Ag4Al3InTe8 [C2] by r²SCAN → volume 31.5 Å³/atom
V3MoO6 [R3] by PET-OMat-S (machine-learned potential) (remark: doubtful: it relaxed to a cell whose proportions differ from the given one's by over 8%) → volume 11.2 Å³/atom
Ba2CaNSb [P4/mmm] by MACE-MPA-0+D3(BJ) (machine-learned potential) → volume 29.3 Å³/atom
indium phosphide by PBE → volume 26.3 Å³/atom; vs experiment: volume 25.03 Å³/atom (diffraction)
beta-beryllium oxide by r²SCAN → volume 7.1 Å³/atom; vs experiment: volume 6.97 Å³/atom (diffraction)
ordered CdBiS2I0.5Br0.5 [Cm, #8] by MACE-MPA-0 (machine-learned potential) → volume 27.5 Å³/atom
ordered Sn1.5Ge0.5C [P3m1, #156] by PET-OMAD-S (machine-learned potential) → volume 19.4 Å³/atom
magnesium metagermanate [C2/m, #12] by rigid-ion Morse (force field) → volume 10.7 Å³/atom; vs experiment: MgGeO3 (C2/c): volume 10.88 Å³/atom (293 K, diffraction)